Simulation summary

At the DFT (PBE) level, a neutral gallium-site vacancy (site 1 of 2) in trigonal In3Ga2AlP6 in P3m1, no. 156 (36 atoms per supercell) (remark: doubtful: the moment doesn't fit the electron count, so bands are partly filled on this k-mesh) shows a calculated max. energy gap near EF of 0.479 eV and a calculated occupied-unoccupied gap of 0.000 eV. According to vdW-DF, a nanosheet of rhombohedral graphite (C) in R-3m, no. 166 (N = 4 layers) (remark: doubtful) has a work function of 4.4 eV. As measured, C (graphene, P63/mmc) has a work function of 4.39 eV (monolayer, threshold X-PEEM). According to DFT-LDA, the (110) facet of orthorhombic ordered Ge0.5Si0.5O2 in C222_1, no. 20 (10.2 Å thick film) has an electron affinity χ of 4.3 eV. At the optB88-vdW level, the (001) facet of orthorhombic WMo2 in Fmmm, no. 69 (20.0 Å thick film) shows a calculated Eg of 0.0 eV.